crystal & space group & case & theory & remark & calculated minimum vertical band gap [eV] & expt. \\
\hline
InAs & Pa-3 & - & PBE0 & doubtful: the k-mesh, or the interpolation on it, may be too coarse & 0.679 & InAs (F-43m): band gap = 0.35 eV (300 K) \\
SnZrGe$_{2}$Si$_{2}$N$_{8}$ & Pm & -1.5% biaxial strain in the (010) plane & r²SCANh & - & 3.094 & - \\
CdZn$_{2}$O$_{3}$ & I-4m2 & - & LAK & - & 0.710 & - \\
SrF2 & Pnma & +1.2% shear strain between [001] and [010] & DFT (LDA) & - & 6.595 & - \\
Cs$_{2}$O & R-3m & - & GW (G₀W₀@PBE) & - & 1.421 & smallest direct gap = 2.2 eV (powder, 4.2 K, optical absorption) \\
TlInClBr & P4mm & +2% uniaxial strain along [001] & DFT (LDA) & - & 1.035 & - \\
ordered In$_{0.2}$Al$_{0.8}$N & R-3m & - & AM05 & - & 3.219 & In0.2Al0.8N (alloy, P63mc): band gap = 4.44 eV (film, in the basal plane, 300 K, spectroscopic ellipsometry) \\
ordered InSe$_{0.5}$S$_{0.5}$ & - & freestanding sheet & DFT-HSE06 & - & 3.033 & - \\
Hf$_{2}$ZrTiO$_{8}$ & Cm & - & DFT (LDA) & - & 2.023 & - \\
cubic ZrO$_{2}$ & - & - & GW (G₀W₀@PBE) & - & 5.049 & ZrO2 (monoclinic, P21/c): smallest direct gap = 5.3 eV (electron energy loss spectroscopy) \\
AlNbO$_{4}$ & Cmmm & +1% uniaxial strain along [001] & DFT (LDA) & - & 1.443 & - \\
KLaSn$_{2}$O$_{6}$ & P4/mmm & - & WC & - & 2.006 & - \\
Cd$_{3}$TeO$_{6}$ & P2$_{1}$/c & - & HSE06@PBE & - & 2.220 & - \\
HfZrS$_{2}$Se$_{2}$ & P-3m1 & - & DFT-r2SCAN & - & 1.281 & - \\
Ta$_{2}$O$_{5}$ & Cmmm & +1.5% uniaxial strain along [001] & HSE06@PBE & - & 4.368 & unstrained Ta2O5 (Amm2): band gap = 4.0 eV (powder, diffuse reflectance) \\
SnGe$_{2}$Si$_{3}$N$_{8}$ & Pm & - & DFT (LDA) & - & 2.904 & - \\
ScBi2AlO6 & R-3 & - & DFT-PBEsol & - & 2.624 & - \\
LaYAl$_{2}$O$_{6}$ & R32 & +2.4% biaxial strain in the (0001) plane & DFT-r2SCAN & - & 5.125 & - \\
Na$_{2}$Hf$_{3}$Cl$_{8}$ & R3m & - & HSEsol & - & 1.125 & - \\
WMo$_{3}$S$_{7}$Se & P3m1 & -4.5% uniaxial strain along [1-100] & HSE06@PBE & - & 1.965 & - \\
cubic AlSb & - & -3% uniaxial strain along [111] & GW (G₀W₀@PBE) & - & 1.854 & unstrained AlSb (F-43m): smallest direct gap = 2.3 eV (300 K) \\
Pb2ZrTiO6 & I4/m & +0.8% biaxial strain in the (001) plane & DFT-PBEsol & - & 2.221 & - \\
ordered In$_{0.375}$Al$_{0.625}$N & P3m1 & +1.5% uniaxial strain along [0001] & PBE0@PBE & - & 2.012 & - \\
Sr$_{3}$O$_{2}$Te & P-3m1 & - & GW (G₀W₀@LDA) & - & 0.982 & - \\